Computed values

EAM (force field) gives Co2Pt2Ni3 (space group R-3m) a lowest q = 0 optical phonon frequency ν_opt (minus sign if imaginary) of 38.15 cm^-1. HSE06 gives Co2AgCuAl6 (space group P3m1, #156) (P = 6 GPa) a density of states N(E) averaged over approximately EF ± 0.2 eV of 0.244 states/eV per atom. PET-OMAD-S+D3(BJ) (machine-learned potential) predicts that C4H6Cl10Si4 (space group P-1, #2) (P = 8 GPa) (remark: without LO-TO splitting) has an ω_max(Γ) of 3054 cm^-1. r2SCAN+rVV10 gives delta-Ni2Si (under biaxial strain of -2.25% in the (100) plane, other dimensions fixed) a density of states N(E) averaged over approximately EF ± 0.4 eV of 0.364 states/eV per atom, a strain energy of 19.92 meV per atom and a mean in-plane normal stress in the tension-positive convention of -14.26 GPa. r2SCAN gives Mo3Si5Ge (space group C2, #5) a formation energy from the elements of -0.4 eV atom⁻¹. HSE06+D3 predicts that Ga6Al2Se5S3 (space group P3m1, #156) (P = 3 GPa) has a mean atomic volume of 22 Å³/atom. r2SCAN gives NbIr2Al3 (space group P4/mmm, #123) an elastic tensor component C33 of 282.9 GPa, an elastic tensor component C44 of 141.1 GPa, a Poisson's ratio νH in the Hill approximation of 0.261, an aggregate compressional wave velocity VP of 5.831 km/s, a polycrystalline transverse sound velocity of 3.318 km/s and a Debye temperature from elastic constants of 450.4 K. HSE06+D3 predicts that C6H3Cl3 (space group C2/c, #15) has a theoretical energy gap of 4.9 eV. PET-OMAD-S (machine-learned potential) gives KLiMoO4 (space group I-4, #82) (remark: without LO-TO splitting) an ω_max(Γ) of 896 cm^-1. HSE06 predicts that W2V2STe7 (space group P3m1) (+2% biaxial strain in the (0001) plane, other dimensions held) has a density of states N(E) averaged over approximately EF ± 0.4 eV of 0.108 states/eV per atom, an electron spin polarization in an energy window around EF of 28.57 % and a max. atomic spin moment ms of 1.495 μ_B. In experiments on unstrained PdTe2 (P-3m1), the volume is 23.90 Å³/atom (113 K, diffraction). PET-OMat-S (machine-learned potential) predicts that 1T-PdTe2 ((10-10) in-plane biaxial strain of -3%) has a mean atomic volume of 24 Å³/atom. MACE-MPA-0 (machine-learned potential) predicts that CaLa2IrO6 (space group R-3, #148) (at the lattice parameters of CaLa2CoO6) has an elastic tensor component C11 of 261.5 GPa, an elastic tensor component C12 of 166.3 GPa, an elastic tensor component C13 of 125.4 GPa, an elastic tensor component C33 of 185.7 GPa and an elastic tensor component C44 of 3.80 GPa. In experiments on unstrained Ga2PAs (alloy, F-43m), the band gap is 2.0 eV (300 K). PBEsol gives CuAu-ordered Ga2PAs ((001) in-plane biaxial strain of -1%) a theoretical energy gap of 1.0 eV. N12 predicts that LaPd3Ni2 (space group P6/mmm, #191) has a formation energy from the elements of -0.4 eV atom⁻¹. r2SCAN gives Ca6SbP5 (space group P31m, #157) a conduction-band effective mass of 0.30 m₀. PET-MAD-S 1.6 (machine-learned potential) predicts that Au6InSb (space group Pmm2, #25) (uniaxial strain ∥ [100]: +3%) (remark: doubtful: it relaxed to a cell whose proportions differ from the given one's by over 8%) has a mean atomic volume of 19 Å³/atom. MACE-MPA-0 (machine-learned potential) predicts that FePd2PtNi4 (space group Pm, #6) has a mean atomic volume of 13 Å³/atom. HISS gives C6H21AlN3P (space group Cc, #9) a theoretical direct band gap of 6.386 eV. PBEsol predicts that Nb8V (space group I4/mmm) (-2.4% uniaxial strain along [001]) has a density of states N(E) averaged over approximately EF ± 0.2 eV of 1.442 states/eV per atom, a strain energy of 5.606 meV per atom and a stress along the uniaxial loading direction (positive for tension) of -4.191 GPa. r2SCAN predicts that MnFe2Sn (space group P4/mmm, #123) (remark: doubtful: it includes the strain energy of another functional's geometry) has a formation energy from the elements of 0.3 eV atom⁻¹. PBEsol+D3(BJ) predicts that Ca2GeP2 (space group Cmc21, #36) (remark: doubtful: it includes the strain energy of another functional's geometry) has a formation energy from the elements of -0.9 eV atom⁻¹. evGW@r2SCAN gives Ti3PtS8 (space group R-3m, #166) ((0001) in-plane biaxial strain of +4.5%) a theoretical energy gap of 1.5 eV. LDA gives antiperovskite Li3SeH a formation energy from the elements of -1.0 eV atom⁻¹. TASK gives Sr4Zr3O10 (space group I4/mmm, #139) (uniaxial strain ∥ [110]: -1%) a theoretical energy gap of 4.5 eV.